| Formula | Space group | Theory | Remark | Calculated electronic band gap [eV] | experiment |
|---|---|---|---|---|---|
| AsTeI | Pc | r²SCAN+rVV10 | - | 0.4 | - |
| AgAuCl4 | C2/c | HSE06+D3 | - | 1.9 | - |
| ReO3-type WO3 | - | DFT-r2SCAN | - | 0.9 | WO3 (monoclinic): band gap 2.6 eV (approximate value) |
| Hg2GeF6 | R3m | G0W0 with spin-orbit coupling | - | 4.1 | - |
| wurtzite GaSb | P63mc | HSE06+D3 | - | 0.8 | GaSb (P63mc): band gap 0.84 eV (nanostructure, monochromated valence EELS onset) |
| HoThSbO2 | P4/mmm | DFT-r2SCAN | 4f levels left out | 0.2 | - |
| Cs2PbI2F2 | I4/mmm | r²SCAN+rVV10 | - | 3.3 | - |
| SrCaSn2O6 | R3 | DFT-HSE06 | - | 4.6 | - |